Calculated properties

Compound, Symmetry, System, measured, Theory, Remark, Result
L12 LuAl₃, -, -, -, r²SCAN, -, formation energy -0.45 eV atom⁻¹
CaPtSi, P2₁3, -, -, r²SCAN, -, bulk modulus B0 92 GPa
Y₂SbO₂, I4/mmm, -, -, PBEsol, -, formation energy -2.79 eV atom⁻¹
L21 Ni₂ZrAl, -, -, -, r²SCAN, -, volume 14.1 Å³/atom
KTaF₆, Fm3̄m, -, -, PBEsol, -, calculated lowest direct bandgap 6.64 eV
LaAgCdP₂, P3m1, -, -, r²SCAN, without LO-TO splitting, highest phonon wavenumber at q = 0 (without LO–TO splitting) 281 1/cm
Ti2SnC MAX phase, P63/mmc, -, -, r²SCAN, -, volume 14.9 Å³/atom
ordered CsIn₀.₅Al₀.₅F₃, Fm3̄m, -, -, r²SCAN, -, magnetization M 0.00 μB per atom
NbRuSb, F-43m, (110) surface, -, r²SCAN+rVV10, -, surface formation energy 2.23 J/m^2
Ba₂YNbO₆, I4/m, -, "Ba2YNbO6 (Fm-3m): band gap = 3.8 eV (powder, diffuse reflectance)", HSE06, -, calculated lowest direct bandgap 4.61 eV; calculated band gap in the presence of spin-orbit coupling 4.59 eV
Cs₂LiLuCl₆, Fm3̄m, -, -, r²SCAN+rVV10, -, G 15 GPa; E 39 GPa
WH₂, Fm3̄m, -, -, r²SCAN with the coupling to phonons, -, r2SCAN Sommerfeld coefficient 4.86 mJ/(mol K²)
K₄BeBi₂, R3̄m, -, -, r²SCAN+rVV10, -, formation energy -0.38 eV atom⁻¹
ordered Mg₀.₇₅Zn₀.₂₅, P6₃/mmc, -, -, r²SCAN, -, "plasma energy ħω_p (r2SCAN) 6.47 eV; r2SCAN resistivity of a square wire of width 8 nm at room temperature 20.1 uOhm cm; phonon-limited resistivity at 77 K from the Ziman formula (r2SCAN) 1.12 uOhm cm; temperature coefficient of the phonon-limited resistivity at room temperature in r2SCAN 0.364 % per K; τ_Drude (300 K, r2SCAN) 16.7 fs; ratio of the resistivity along the least conductive direction to that along the most conductive 1.01"
ThPt₂Si₂, P4/nmm, -, -, r²SCAN, -, volume 17.9 Å³/atom
K₂Mg(CO₃)₂, R3̄m, -, -, r²SCAN, -, calculated band gap 4.90 eV